Simulation summary

compound & symmetry & case & method & remark & electron affinity [eV] & experiment \\
\hline
ordered GaTe$_{0.5}$Se$_{0.5}$ & P6$_{3}$mc, #186 & two-dimensional crystal, N = 3 layers & SCAN & doubtful & 4.77 & - \\
Bi1 Sb1 Se1 Te2 & R3m, #160 & two-dimensional crystal, N = 2 layers & HSE06@PBE & doubtful & 4.27 & - \\
AlAs & - & (10-10) film, about 14 Å thick, with N for the outermost As & LAK & - & 3.21 & - \\
Pt1 S4 Se4 Sn2 Zr1 & - & neutral Sn$_\text{Se}$ defect (next to 1 Pt and 2 Sn) in a sheet, calculated in a cell of 36 atoms & PBEsol & doubtful & 5.18 & - \\
zirconium disulphide (ZrS$_{2}$) & P$\bar{3}$m1, #164 & two-dimensional crystal, N = 2 layers & HSE06@PBE & - & 4.91 & - \\
Pb6S3SeTe2 & C2/m & (100) surface, 6.6 Å film & r²SCAN & - & 4.33 & - \\
antifluorite disodium selenide (110) & - & 4.8 Å thin film & r²SCAN & - & 1.91 & - \\
ordered Ga$_{0.5}$Al$_{0.5}$P (11$\bar{2}$0) & P3m1, #156 & 7.7 Å thin film & PBEsol & - & 3.99 & - \\
germanium monophosphide (GeP) & C2/m, #12 & two-dimensional crystal, 1-layer slab & LDA & - & 4.03 & - \\
orthorhombic GeS & Pnma & sheet, 4 layers & LDA & - & 3.83 & GeS (Pnma): electron affinity = 4.11 eV (photoemission ionisation energy minus band gap) \\
zinc monoxide (ZnO) & F$\bar{4}$3m, #216 & (110) facet, 11.5 Å thin film & PW91 & - & 4.97 & ZnO (P63mc): electron affinity = 4.17 eV (conduction band minimum relative to vacuum) \\
Al2GaAs3 & P3m1 & (11-20) surface, 8.0 Å film & PBE0@PBE & - & 3.63 & - \\
As2 Sb2 Se1 Te5 & - & two-dimensional crystal & revPBE & doubtful & 4.29 & - \\
tetragonal hafnium(IV) oxide (101) & - & 11.9 Å thin film & LDA & - & 2.94 & HfO2 (phase not stated): electron affinity = 2.7 eV \\
In1 N3 Sc2 (11$\bar{2}$0) & P3m1, #156 & 3.4 Å thin film & PBE & - & 2.01 & - \\
lithium iodide (LiI) & P6$_{3}$mc, #186 & (10$\bar{1}$0) facet, 15.8 Å thin film & PBE & - & 2.20 & LiI (Fm-3m): electron affinity = 1.4 eV \\
Cd5 S3 Se1 Te1 (11$\bar{2}$0) & R3m, #160 & 8.5 Å thin film & HSE06 & - & 3.88 & - \\
Ga1 Sb3 Se4 Te2 & Cm, #8 & two-dimensional crystal, 1-layer slab & rev-vdW-DF2 & doubtful & 4.92 & - \\
H4 Mg1 O4 Zn1 & - & neutral V$_\text{O}$ defect (3-fold site) in a sheet, calculated in a cell of 20 atoms & PBE & doubtful & 1.12 & - \\
Tl2CdGeTe4 & I-42m & (100) surface, 12.5 Å film & r²SCAN & - & 4.45 & - \\
C2 Ga1 V1 (11$\bar{2}$0) & P6$_{3}$mc, #186 & 5.0 Å thin film & HSE06 & - & 3.86 & - \\
ordered PbSe$_{0.6}$Te$_{0.4}$ (100) & C2/m, #12 & 12.9 Å thin film & revPBE & - & 3.67 & - \\
plumbous iodide (PbI$_{2}$) & P4$_{2}$/mnm, #136 & (001) facet, 9.5 Å thin film & PBE & - & 3.85 & - \\
ordered Sn$_{0.5}$Si$_{0.5}$O$_{2}$ (110) & C222$_{1}$, #20 & 15.3 Å thin film & PW91 & - & 5.73 & - \\